compound	space group	system	theory	volume [Å³/atom]	experiment
CaGa2O4	P21	-	r²SCAN	13	CaGa2O4 (P21/c): volume 13.29 Å³/atom (diffraction)
Zr₅Pb₃Sn	#193	-	r²SCAN	23	-
Bi₃RuTa₁₂O₃₆	#1	-	r²SCAN	13	-
La₃Pt₂Cu	#62	-	r²SCAN+rVV10	25	-
Sr₂BeP₂	#36	-	HSE06	25	-
MgCoAs₂O₇	#1	-	r²SCAN+U	12	-
germanous oxide	#129	-	r²SCAN+rVV10	14	-
TlMg24Al15N32	P1	no spin	r²SCANh	11	-
Ni₂ScSbO₆	#146	-	r²SCAN	11	-
TmAcO3	Pnma	-	r²SCAN	15	-
Mg₃₆C	#164	non-spin-polarized	r²SCAN	22	-
Mg₈ZnN₆	#193	-	r²SCAN	12	-
LiYF4	I41/a	-	r²SCAN+rVV10	12	volume 11.93 Å³/atom (diffraction)
ScAl₂Ge	#123	-	r²SCAN+rVV10	17	-
CaAu₆Al₄	#187	-	r²SCAN	18	-
Rb₃TlO₃	#14	-	r²SCAN	23	-